Computed values

| compound | symmetry | theory | cell volume per atom [Å^3/atom] | expt. |
|---|---|---|---|---|
| MgSnSSe | R3m, rhombohedral | MACE-MPA-0 (machine-learned potential) | 23.2 | - |
| B2 SiCo | - | PBE | 10.8 | - |
| Re₃MoSb₂S₄ | Pm, monoclinic | PBE | 18.8 | - |
| Ru2N | R-3m | PBE | 11.2 | - |
| SnSi3O8 | P2 | PBEsol | 8.7 | - |
| δ′-Ti2N | I41/amd | PBEsol | 12.4 | volume 12.58 Å³/atom (diffraction) |
| LiMg₂ | P6₃/mmc, hexagonal | PET-OMat-S (machine-learned potential) | 21.6 | - |
| LaMnSi | P4/nmm, tetragonal | PBE | 20.9 | - |
| BaSrTi₂O₆ | R3m, rhombohedral | PBE | 12.8 | - |
| wolframite-type InTaO₄ | - | MACE-MPA-0+D3(BJ) (machine-learned potential) | 12.3 | volume 11.98 Å³/atom (diffraction) |
| Nb4AsP3 | P1 | PBE | 16.4 | - |
| anhydrite (CaSO₄) | Cmcm, orthorhombic | SevenNet-l3i5 (machine-learned potential) | 13.2 | volume 12.73 Å³/atom (diffraction) |
| Ba2ZrHfO6 | P4/mmm | r2SCAN | 14.7 | - |
| LiSr3CaGaAs4 | Cm | PBE | 27.2 | - |
| B1 CsBr | - | PBEsol | 46.7 | - |
| InGaAlAs₃ | P3m1, trigonal | PET-OMat-S (machine-learned potential) | 25.6 | - |
| ScBC | P6₃/mmc, hexagonal | r2SCAN | 9.0 | - |
| cubic BaTiO₃ | - | SevenNet-0 (machine-learned potential) | 13.1 | volume 12.86 Å³/atom (diffraction) |
| SnSiC₂ | R3m, rhombohedral | PBE | 13.4 | - |
| SnGeBi₄Se₈ | Cm, monoclinic | PET-OMAD-S+D3(BJ) (machine-learned potential) | 25.8 | - |
| A-type Lu₂O₃ | P3̄m1, trigonal | PBE | 12.7 | Lu2O3 (I213): volume 14.02 Å³/atom (diffraction) |
| β-Sn₃N₄ | P6₃/m, hexagonal | LDA | 15.9 | - |
| AuCd-type MoPt | - | PET-MAD-S 1.6 (machine-learned potential) | 15.1 | - |
| InGa₂AlAsN₃ | Cm, monoclinic | PBEsol | 16.2 | - |
| rock-salt LaSb | - | r2SCAN+D4 | 35.0 | volume 33.93 Å³/atom (diffraction) |
| Al3BAs4 | P-43m | r2SCAN | 20.5 | - |
| PdTaNbS₆ | Cm, monoclinic | PBE+D3(BJ) | 18.5 | - |
| Sn₃Si | P4̄m2, tetragonal | PBEsol | 30.7 | - |
| PbSnO₂ | P4mm, tetragonal | rev-vdW-DF2 | 19.0 | - |
| Cu₃O₄ | Fd3̄m, cubic | PBE | 10.4 | - |
| θ-Al₂O₃ | C2/m, monoclinic | SevenNet-0 (machine-learned potential) | 9.6 | volume 9.37 Å³/atom (diffraction) |
| HfZrTi₂Nb₂N₆ | C2, monoclinic | PET-OMAD-S (machine-learned potential) | 10.5 | - |